PdNiRh4La2B2 (space group #139) | SevenNet-l3i5 (machine-learned potential) (remark: without LO-TO splitting) | top zone-centre optical mode 579 cm^-1
Ti6FeRuRh4 (space group I4/mmm) | r2SCAN+rVV10 | electronic DOS in a window of about ±0.4 eV centered on the Fermi energy 0.842 states/eV per atom | formation energy referenced to the P4/mmm phases of Ti3FeRh2 and Ti3RuRh2 6.271 meV atom⁻¹
Sr-Mg-La compound SrMg2La (space group #123) | HSEsol | electronic DOS in a window of about ±0.2 eV centered on the Fermi energy 0.711 states/eV per atom
Cs-K-Bi compound CsK2Bi (space group #225) | DD-RSH-CAM | calculated minimum direct energy gap 0.869 eV
Ca2IrRhN2 (calcium iridium rhodium nitride) (space group #47) | hybrid DFT (HSE06) | electronic DOS in a window of about ±0.2 eV centered on the Fermi energy 0.270 states/eV per atom
ordered Si0.75Ge0.25C (space group #215) | DFT (LDA) | formation energy referenced to the F-43m phases of SiC and GeC 4.774 meV atom⁻¹
cubic BAs (space group F-43m) | DFT (PBEsol) | mean κ_lat (T = 300 K) 1263 W/m·K | κ_l,avg (300 K, no isotope scattering) 1459 W/m·K; vs measured: thermal conductivity 11.4 W/(cm K) (zincblende)
Pb3Hf2SnO9 (lead hafnium tin oxide) (space group #156) | MACE-MPA-0 (machine-learned potential) | lowest zone-center optical phonon frequency (negative if imaginary) 22.21 cm^-1
PtGe2 (space group Pnnm) | DFT (r2SCAN) (remark: without LO-TO splitting) | top zone-centre optical mode 253 cm^-1
KNbO3 (space group P4mm), +2% uniaxial strain along [001] | SevenNet-l3i5 (machine-learned potential) | strain energy per atom 1.144 meV atom⁻¹ | uniaxial tensile stress (negative in compression) 1.218 GPa
In5Ge (indium germanide) (space group #65) | DFT (r2SCAN) | mass density 7.150 g/cc | average nearest-neighbor distance 3.152 angstrom | unit-cell parameter a 4.879 angstrom | b 13.93 angstrom | unit cell dimension c 4.421 angstrom | mean Ge-site bond distance (CN = 12) 3.252 angstrom
B2 CoGa (space group Pm-3m) | DFT (PBEsol) | mean atomic volume 11.4 Å³/atom; vs measured: volume 11.92 Å³/atom (diffraction)